formula & space group & case & theory & remark & result & observed \\
\hline
Co3Ag2Cu2 & Cm & pressurized to 5 GPa & PBEsol & - & calculated band gap 0.0 eV & - \\
LiCrTe2 & P-3m1 & UUD spin structure & PBE0 & - & max. atomic spin moment m_s 3.321 μ_B; energy relative to the ferromagnetically initialized state -6.613 meV per Cr atom & LiCrTe2 (P-3m1): ordered moment = 3.09 μB (for Cr, 1.8 K, neutron powder diffraction) \\
CoMoAs2 & P6_3/mmc & - & MACE-MPA-0 (machine-learned potential) & - & lowest optical-branch frequency at the BZ center (negative for an imaginary mode) 97.62 cm-1 & - \\
MgHCl & P6_3/mmc & +2.25% isotropic strain within the (11-20) plane & LDA & - & harmonic average of the effective mass of holes over crystal directions 0.725 mₑ & - \\
C20H12N4S4 & C2/c & pressurized to 2 GPa & PET-OMat-S+D3(BJ) (machine-learned potential) & - & lowest optical-branch frequency at the BZ center (negative for an imaginary mode) 36.77 cm-1 & - \\
NaCrHfTe4 & Cm & spins alternating (010) planes & HISS & doubtful: it includes the strain energy of another functional's geometry & energy difference ΔE relative to the ferromagnetically initialised solution -0.78 meV per Cr atom & - \\
Ca2SiTe4 & P21/m & - & r2SCAN & - & formation energy per atom -1.0 eV atom⁻¹ & - \\
Pt3MoSe6Te2 & Pmm2 & keeping the W3MoSe6Te2 lattice & r²SCAN+rVV10 & - & DOS near E_F (about ±0.4 eV) 0.535 states/eV per atom & - \\
ordered SnCdS1.5Te0.5 & P4mm & - & PBEsol & - & DOS near E_F (about ±0.2 eV) 0.110 states/eV per atom & - \\
Ti4Mo3 & Cm & +2% isotropic strain within the (010) plane & r2SCAN & - & DOS near E_F (about ±0.2 eV) 1.104 states/eV per atom; strain energy per atom 10.45 meV per atom; mean in-plane normal stress in the tension-positive convention 4.977 GPa & - \\
Co4NiVS8 & R3m & +3% isotropic strain within the (0001) plane & OFR2 & - & DOS near E_F (about ±0.4 eV) 0.347 states/eV per atom; spin polarisation in the vicinity of the Fermi level -13.45 %; max. atomic spin moment m_s 2.024 μ_B & - \\
ordered CuZnS0.5Se1.5 & Cmmm & - & r2SCAN & - & density 6.382 g cm⁻³; average nearest-neighbor distance 2.538 angstrom; lattice parameter a 7.314 angstrom; cell parameter along the b axis 10.28 angstrom; lattice parameter c 3.648 angstrom; avg. NN distance at the Zn site (6 neighbors) 2.579 angstrom & - \\
Pb5Se4Te & P-3m1 & - & PBEsol & - & harmonic average of the effective mass of holes over crystal directions 0.626 mₑ; total energy with respect to the P3m1-ordered phase -3.884 meV per atom & - \\
NiAl2Cu3 & Pmmm & - & HSE06 & - & lowest optical-branch frequency at the BZ center (negative for an imaginary mode) 129.5 cm-1 & - \\
EuSe2 & I4/mmm & - & MACE-MPA-0 (machine-learned potential) & - & Debye characteristic temperature from elastic data 224.2 K & - \\
Ti4Nb4Ta4CoCu3 & P-43m & - & r2SCAN & - & density 9.957 g cm⁻³; average nearest-neighbor distance 2.733 angstrom; lattice parameter a 6.351 angstrom; avg. NN distance at the Ta site (8 neighbors) 2.750 angstrom & - \\
La5InSe4 & I4/m & - & r2SCAN & - & lattice parameter a 9.834 angstrom; lattice parameter c 6.194 angstrom; density 6.238 g cm⁻³; average nearest-neighbor distance 3.075 angstrom; smallest first-neighbour distance of lanthanum 3.070 angstrom; longest La–neighbour distance in the first coordination sphere 3.167 angstrom & - \\
Mg2SrUO6 & R-3 & - & r2SCAN & - & density 5.606 g cm⁻³; average nearest-neighbor distance 2.069 angstrom; lattice parameter a 5.638 angstrom; lattice parameter c 15.18 angstrom; avg. NN distance at the Mg site (3 neighbors) 2.014 angstrom & - \\
PtCuGaIn & F-43m & - & PBEsol & - & V/N 16 Å³ per atom & - \\
ordered Al0.5Ga0.5TaO4 & Cm & - & HSE06+BSE & - & E_b^exc of the direct-exciton ground state 1.367 eV; lowest optically allowed excitonic transition energy 4.885 eV; n(589 nm) with excitonic effects 1.993 & - \\
Sr2Bi2S7 & Imma & - & r2SCAN & - & V/N 27 Å³ per atom & - \\
Cr2ZnC & R-3m & - & PBEsol & - & DOS near E_F (about ±0.2 eV) 0.961 states/eV per atom; average v_F 2.459 10⁵ m/s & - \\
Hf2Ti2SnS10 & C2/m & - & HSE06+D3(BJ) & - & calculated band gap 1.2 eV & - \\
Pd6Cu2B & Fm-3m & +1% isotropic strain within the (001) plane & MACE-MPA-0 (machine-learned potential) & - & V/N 14 Å³ per atom & - \\